First-principles data

compound	space group	system	theory	result	experimental value
B$_{26}$Li$_{2}$Sr$_{3}$	Pbam	-	r2SCAN	density 3.06 g/cm³; energy above competing phases 46 meV/atom; cohesive energy 5.85 eV/atom	-
B$_{2}$O$_{9}$W$_{2}$	R32	-	r2SCAN+D4	calculated band gap 2.4 eV	-
Ba$_{2}$PdSi	R3m	-	r2SCAN	energy of formation -0.6 eV/atom	-
CoSb2	P21212	(110) surface, no spin	r2SCAN	work function 4.4 eV	-
In$_{5}$Nb$_{6}$NiO$_{24}$	P-1	-	r2SCAN	net moment 0.0 μB/atom	-
lithium zinc nitride (LiZnN)	Pnma	-	HSE06	calculated least direct gap 1.95 eV	LiZnN (F-43m): band gap = 1.98 eV (photoacoustic spectroscopy)
Ge$_{2}$O$_{6}$Si	P4$_{2}$/mnm	-	r2SCAN+rVV10	volume 9 Å³/atom	-
As$_{2}$KPSi$_{3}$	Pbam	-	r2SCAN	density 2.89 g/cm³; energy above competing phases 11 meV/atom; cohesive energy 3.76 eV/atom	-